## silver subfluoride (Ag2F) in P-3m1
r2SCAN+rVV10 results
mean atomic volume: 14.5 Å^3/atom
expt.: volume = 14.56 Å³/atom (diffraction)

## β-zinc borate phosphate
r2SCAN results
mean atomic volume: 11.1 Å^3/atom
expt.: volume = 11.26 Å³/atom (294 K, diffraction)

## UFe2Si2 in I4/mmm, #139
r2SCAN results
mean atomic volume: 15.6 Å^3/atom

## Ti3Nb2Ga2C4 in R-3m, #166, treated as non-magnetic
r2SCAN results
mean atomic volume: 12.6 Å^3/atom

## SmNi4Sb in Cmmm, #65
r2SCAN results
mean atomic volume: 15.2 Å^3/atom

## vacancy-ordered double perovskite potassium hexachloropalladate in Fm-3m, #225
r2SCAN+rVV10 results
mean atomic volume: 24.8 Å^3/atom
expt.: volume = 24.86 Å³/atom (diffraction)

## Y2Co2Ga in Immm, no spin
r2SCAN results
mean atomic volume: 18.1 Å^3/atom

## Li2Ta3WO12 in Cmm2, #35
r2SCAN results
mean atomic volume: 11.4 Å^3/atom

## TiPtAu in P4/nmm, #129
r2SCAN results
mean atomic volume: 16.2 Å^3/atom

## CsIr2Pt2Ga4 in P4/mmm
r2SCAN+rVV10 results
mean atomic volume: 19.9 Å^3/atom

## ScAlCO in P3m1, #156
r2SCAN+rVV10 results
mean atomic volume: 11.6 Å^3/atom
expt.: ScAlCO (R-3m): volume = 11.55 Å³/atom (293 K, diffraction)

## tetragonal tungsten silicide in I4/mmm, #139
PBE results
mean atomic volume: 13.7 Å^3/atom
expt.: volume = 13.48 Å³/atom (diffraction)

## TaN in P-62m
r2SCAN+rVV10 results
mean atomic volume: 11.3 Å^3/atom
expt.: volume = 11.34 Å³/atom (diffraction)

## LuScO2Cl2 in P2/m, #10
r2SCAN results
mean atomic volume: 17.9 Å^3/atom

## fluorite-type vanadium dihydride
r2SCAN+rVV10 results
mean atomic volume: 6.1 Å^3/atom
expt.: volume = 6.49 Å³/atom (diffraction)

## LiSrBr3 in Pnma, #62
r2SCAN+rVV10 results
mean atomic volume: 26.6 Å^3/atom